First-principles data

According to WC, ZrGe₂N₄ [R3m] (+3% uniaxial strain along [0001]) has a m_e* of 0.12 m0. At the PET-OMAD-S (machine-learned potential) level, In4PAs2Sb [Pmm2] shows an arithmetic mean of the Voigt and Reuss shear moduli of 23.55 GPa, a Young's modulus E in the Hill approximation of 61.35 GPa, a ν_VRH of 0.303, a hardness (Vickers, empirical estimate) of 3.556 GPa, a speed of sound (longitudinal, polycrystalline) of 3.902 km/s and a polycrystalline shear wave velocity of 2.075 km/s. According to CHGNet 0.3.0 (machine-learned potential), NbZrMoHfO₈ [P2] has a volume of 14.2 Å3/atom. At the DFT-PBEsol level, Cd2SiGeO6 [R-3] shows a hole effective mass m_h* harmonically averaged over directions of 1.867 m0. At the DFT-r2SCAN level, ZrTi3O8 [P2/m] shows a hole effective mass m_h* harmonically averaged over directions of 2.103 m0. According to DFT (LDA), CuPt-ordered AlGaAs₂ (+1.5% uniaxial strain along [0001]) has a calculated E_g (direct) of 0.819 eV. According to PBE0@PBE, ZnLa2P2Te [P-6m2] has a calculated E_g (direct) of 3.132 eV. At the DFT-PBE level, PbFCl-type SrFCl (+2.4% biaxial strain in the (001) plane, other dimensions held) shows a calculated bandgap of 5.59 eV. At the HSE03 level, TaAlO₄ [P1] (Cm order with 62% unlike pairs) shows a calculated bandgap of 5.10 eV. According to rVV10, VTa₃Ti₄C₈ [C2/m] (+2.4% uniaxial strain along [001], other dimensions held) has a calculated bandgap of 0.00 eV. According to DFT-PBE, Li2TaSbO6 [P4/m] has a calculated bandgap of 1.64 eV. According to DFT-PBEsol, L10 FePd [P4/mmm] (at 10 GPa) has a ΔV/V_0 of -4.412 %. According to DFT-PBE, Zn₆STe₅ [Cm] (+1% biaxial strain in the (010) plane) has a volume of 28.0 Å3/atom. At the DFT-PBE level, MoZr₃Si₄ [Pm] (on the lattice of Ti3MoSi4) shows an average nearest-neighbor distance of 2.466 Å and a mean distance d_avg of the 7 nearest atoms from the Zr site of 2.632 Å. According to DFT-PBEsol, a sheet of BiInSe3 (+3% biaxial strain in its plane) has a total energy per atom referenced to zero strain of 12.88 meV/atom and an average in-plane stress σ_2D (+ tensile, − compressive) of 2.448 N/m. According to DFT-PBEsol, a sheet of GeS (-0.8% uniaxial strain in its plane, at right angles to a shortest lattice vector) has an E_vac − E_VBM of 4.55 eV. At the PBE+U level, VMn₄O₈ [C2/m] shows a unit-cell parameter a of 10.56 Å, a cell length b of 5.883 Å, a c-axis lattice parameter of 4.995 Å and a conventional unit cell angle β of 110.4 deg. According to MACE-MPA-0 (machine-learned potential), Ni₂MnCoFe₆ [P4mm] has a volume of 11.5 Å3/atom. According to DFT (LDA), MoWSi₂C₄ [P3m1] (remark: doubtful: it includes the strain energy of another functional's geometry) has a heat of formation of 0.18 eV per atom. According to DFT-PBEsol, Si₇C₃Ge₄ [Imm2] (at 2.5 GPa) has a volume of 15.5 Å3/atom. According to DFT-PBE, Si5Ge2Sn3 [R3m] (remark: doubtful) has a DOS near E_F (about ±0.2 eV) of 0.135 states/eV per atom. According to DFT-PBE, InSb-I (remark: without LO-TO splitting) has a highest-frequency Γ mode without LO–TO splitting of 166 cm^-1. Experimentally, it has a highest zone-centre phonon of 179.6 cm⁻¹ (zincblende, 300 K, polarized micro-Raman). According to PBE+D3(BJ), MoWSe₄ [P-6m2] (-1.5% uniaxial strain along [0001]) has a minimum optical phonon frequency ω_min at the Γ point (imaginary modes negative) of 31.56 cm^-1. At the PBE+D3(BJ) level, SrZrC2I2 [Cm] shows a DOS near E_F (about ±0.2 eV) of 0.352 states/eV per atom.